First-principles data

| crystal | symmetry | case | experiment | functional | remark | result |
|---|---|---|---|---|---|---|
| rhombohedral silver bismuth selenide | - | - | AgBiSe2 (P-3m1): band gap = 0.6 eV (at an unstated temperature) | M11 | - | calculated band gap 4.88 eV |
| silver bismuth telluride | R3̄m | initial space group R3̄m | - | vdW-DF3-opt2 | - | electronic DOS in a window of about ±0.4 eV centered on the Fermi energy 0.253 states/eV per atom |
| Hf₃SSeTe₄ | P3m1 | under biaxial strain of +0.8% in the (0001) plane | - | r2SCAN+D3(BJ) | - | lattice parameter a 3.900 Å; c-axis length 19.58 Å; volumetric mass density 7.449 g/cm^3; average nearest-neighbor distance ⟨d_NN⟩ 2.761 Å; minimum first-shell coordination distance d_min of Hf 2.564 Å; longest Hf–X distance (X = first-shell neighbor) 2.886 Å |
| Hg₄S₂SeTe | P3m1 | - | - | PET-MAD-S 1.6 (machine-learned potential) | - | V/N 29.3 A^3/atom |
| Au₂BaS₃SeSi | P1 | - | - | DFT-PBEsol | - | V/N 24.4 A^3/atom |
| CrMn₃Ta₂ | R3̄m | FM configuration | - | DFT-PBEsol | - | lattice parameter a 4.831 Å; c-axis length 11.53 Å; volumetric mass density 12.37 g/cm^3; average nearest-neighbor distance ⟨d_NN⟩ 2.506 Å |
| MnS₂Te | R3̄m | under biaxial strain of -1% in the (0001) plane | - | DFT-r2SCAN | - | electronic DOS in a window of about ±0.2 eV centered on the Fermi energy 0.533 states/eV per atom; average v_F 5.070 10⁵ m/s; spin polarisation in the vicinity of the Fermi level 51.69 %; maximum local spin moment 3.993 μB |
| CoHfNiSi₃ | R3m | - | - | PET-OMat-S (machine-learned potential) | - | K_0 149 GPa |
| Ru₃Ti₂Y | P4/mmm | - | - | DFT-r2SCAN | - | E_form -0.63 eV/atom |
| Ba₂Ge₄NiPtRu₂ | P4̄m2 | - | - | rSCAN | - | electronic DOS in a window of about ±0.2 eV centered on the Fermi energy 0.311 states/eV per atom |
| BiPb₂Se₆Ti | R3̄ | under biaxial strain of -2% in the (0001) plane | - | DFT-r2SCAN | - | strain along the (0001) plane normal 2.315 % |
| Ba4Rh2AuZn | P-6m2 | - | - | r2SCAN+rVV10 | - | V/N 37.2 A^3/atom |
| Ag₆AlNi | P4/mmm | - | - | MACE-MPA-0 (machine-learned potential) | - | elastic tensor component C44 45.57 GPa; ν (Hill average) 0.360 |
| Pd5SnPb | P4/mmm | +0.5% uniaxial strain along [001] | - | DFT-PBEsol | - | V/N 17.5 A^3/atom |
| Co₄W | I4/m | - | - | DFT-r2SCAN | - | elastic tensor component C13 206.8 GPa; elastic tensor component C33 275.7 GPa; elastic tensor component C44 171.3 GPa; maximum local spin moment 1.484 μB; ν (Hill average) 0.312; polycrystalline longitudinal sound velocity 5.637 km s⁻¹ |
| molybdenum phosphide | P6₃/mmc | - | MoP (WC-type hexagonal, P-6m2): bulk modulus = 213 GPa (powder, 300 K, high-pressure synchrotron XRD) | DFT-r2SCAN | - | K_0 226 GPa |
| O₈P₂Zn₃ | P1̄ | - | - | MACE-MPA-0 (machine-learned potential) | - | K_0 71 GPa |
| KRb3Li4Te4 | Pmm2 | - | - | DFT-r2SCAN | - | V/N 32.0 A^3/atom |
| GaYB6N8 | Pmm2 | at 1 GPa | - | GFN1-xTB (tight binding) | doubtful: it relaxed to a cell whose proportions differ from the given one's by over 8% | V/N 8.9 A^3/atom |
| Al₂Ga₂S₅Se | C2 | - | - | DFT-r2SCAN | - | volumetric mass density 3.943 g/cm^3; average nearest-neighbor distance ⟨d_NN⟩ 2.392 Å; lattice parameter a 10.71 Å; lattice constant b 6.123 Å; c-axis length 6.679 Å; β (conventional cell) 123.7 ° |
| Cd₃Ga₃Ge₂Pt | P6̄2m | P = 6 GPa | - | MS-B86bl | doubtful | electronic DOS in a window of about ±0.2 eV centered on the Fermi energy 0.400 states/eV per atom |
| Ga4GeSb2Te | Cm | - | - | DFT-r2SCAN | - | total energy with respect to the I4̄2m-ordered phase 30.94 meV per atom |
| N₄Sc₂Ti₃ | P3̄m1 | under biaxial strain of -1% in the (0001) plane | - | MACE-MPA-0 (machine-learned potential) | - | strain-induced change in total energy 3.400 meV per atom; mean in-plane stress σ_∥ (positive = tensile) -4.892 GPa |
| NO₂SrTa | P4mm | - | - | SCAN | - | E_form -2.66 eV/atom |